[HSE06] monoclinic Ba2BiTaO6 (space group C2/m): ΔEf = -2.58 eV/atom
[r²SCAN] orthorhombic NbFeCo (space group Cmcm): ΔEf = -0.06 eV/atom
[r²SCAN] orthorhombic Tl2PtS2 (space group Immm): ΔEf = -0.46 eV/atom
[r2SCAN+U+rVV10] triclinic Rb2LuMnO4 (space group P-1): ΔEf = -2.41 eV/atom
[r²SCAN] rhombohedral CuTcO4 (space group R3): ΔEf = -1.20 eV/atom
[r²SCAN] orthorhombic Rb2Li3AlO4 (space group Ibam): ΔEf = -2.22 eV/atom
[r²SCAN] tetragonal Tl2SnO2F2 (space group I4/mmm): ΔEf = -1.80 eV/atom
[PBE] monoclinic YCo2B2 (space group C2/c): ΔEf = -0.53 eV/atom
[r²SCAN] orthorhombic ReP2O7 (space group Pnnm): ΔEf = -2.03 eV/atom
[r2SCAN+rVV10] GdSiTe3 (space group C2/m): ΔEf = -0.87 eV/atom
[r²SCAN] hexagonal Ca3Bi2Sb (space group P6_3/mcm): ΔEf = -0.99 eV/atom
[PBE] orthorhombic AgCu2O4 (space group Pnnm): ΔEf = -0.31 eV/atom
[r2SCAN+U+rVV10] trigonal RbVWBr6 (space group P312): ΔEf = -1.12 eV/atom
[r²SCAN] monoclinic Li2IrO4 (space group P2/c): ΔEf = -1.35 eV/atom
[r2SCAN+rVV10] Cs2CaSnCl6 (space group Fm-3m): ΔEf = -2.18 eV/atom
[vdW-DF-cx] monoclinic MgAl2H8 (magnesium tetrahydroaluminate) (space group C2): ΔEf = -0.01 eV/atom; vs experiment: MgAl2H8 (P-3m1): formation enthalpy -80.33 kJ/mol (powder, Calvet microcalorimetry)